First-principles data

Crystal & Symmetry & measured & Theory & Result \\
\hline
Y$_3$In$_3$Sb$_2$O$_{14}$ & No. 12 & - & HSE06 & calculated minimum direct energy gap 3.72 eV \\
barium aluminum vanadium oxide (BaAl$_2$VO$_6$) & No. 36 & - & r2SCAN+U & calculated minimum direct energy gap 1.23 eV \\
Cs$_3$(P$_2$O$_2$F$_{10}$)(PF$_6$) & No. 2 & - & r2SCANh & calculated minimum direct energy gap 6.19 eV; density ρ 3.52 g/cm³; signed distance to the hull of all other phases (positive above) 68 meV/atom \\
copper dichloride (CuCl$_2$) & No. 61 & - & HSE06 & calculated minimum direct energy gap 2.77 eV \\
LaBiO$_2$Se & No. 63 & - & HSE06 & calculated minimum direct energy gap 2.85 eV; bandgap calculated with spin–orbit coupling (SOC) 2.48 eV; density ρ 7.89 g/cm³; signed distance to the hull of all other phases (positive above) 1 meV/atom \\
zinc ruthenium telluride (Zn$_3$Ru$_8$Te$_{19}$) & No. 31 & - & HSE06 & calculated minimum direct energy gap 1.24 eV \\
InS & R3m & InS (orthorhombic, Pnnm): smallest direct gap = 2.58 eV (single crystal, 10 K, optical absorption), band gap = 1.9 eV & HSE06 & calculated minimum direct energy gap 1.66 eV; bandgap calculated with spin–orbit coupling (SOC) 1.66 eV \\
W$_8$Se$_9$S$_{16}$ & No. 147 & - & HSE06 & calculated minimum direct energy gap 1.69 eV \\
realgar (arsenic monosulfide) & - & - & HSE06 & calculated minimum direct energy gap 2.55 eV \\
RbCrTiV$_2$O$_8$ & No. 2 & - & r2SCAN+U & calculated minimum direct energy gap 1.21 eV \\
AgTe4 & C2 & - & HSE06 & calculated minimum direct energy gap 0.84 eV \\
BeCdGe$_2$As$_4$ & No. 82 & - & HSE06 & calculated minimum direct energy gap 1.10 eV; density ρ 5.24 g/cm³; signed distance to the hull of all other phases (positive above) 41 meV/atom \\
Rb2Si4O9 & P-1 & - & r2SCAN & calculated minimum direct energy gap 4.93 eV \\
gallium tantalum nitride (GaTaN$_2$) & No. 194 & - & HSE06 & calculated minimum direct energy gap 1.48 eV; density ρ 11.70 g/cm³ \\
PdAsP & No. 9 & - & HSE06 & calculated minimum direct energy gap 1.24 eV \\
InAlO3 & C2/m & - & HSE06 & calculated minimum direct energy gap 4.45 eV; bandgap calculated with spin–orbit coupling (SOC) 4.31 eV \\
(NO)(BF4) & P212121 & - & HSE06 & calculated minimum direct energy gap 5.18 eV \\
lithium metaniobate (LiNbO$_3$) & No. 173 & LiNbO3 (R3c): smallest direct gap = 3.9 eV (single crystal, 298 K, direct transition), optical gap = 3.7 eV (single crystal); LiNbO3 (ilmenite, R3c): density = 4.628 g/cm³ (single crystal) & HSE06 & calculated minimum direct energy gap 4.99 eV; bandgap calculated with spin–orbit coupling (SOC) 4.91 eV; density ρ 4.95 g/cm³; signed distance to the hull of all other phases (positive above) 68 meV/atom \\
Mn$_2$Sb$_2$S$_5$ & No. 12 & - & HSE06 & calculated minimum direct energy gap 0.87 eV \\
HgGa$_2$SiP$_4$ & No. 82 & - & HSE06 & calculated minimum direct energy gap 1.75 eV; bandgap calculated with spin–orbit coupling (SOC) 1.71 eV; density ρ 4.92 g/cm³; signed distance to the hull of all other phases (positive above) 32 meV/atom \\
CrVO4-type titanium orthosilicate & - & - & HSE06 & calculated minimum direct energy gap 3.61 eV; density ρ 3.55 g/cm³; signed distance to the hull of all other phases (positive above) 161 meV/atom \\
ordered Mg$_{0.5}$Cd$_{2.5}$As$_2$ & No. 88 & - & HSE06 & calculated minimum direct energy gap 0.44 eV \\
LiTlTe2 & I-42d & - & HSE06 & calculated minimum direct energy gap 1.37 eV \\
Gd2W2O9 & P21/c & - & HSE06 & calculated minimum direct energy gap 4.74 eV \\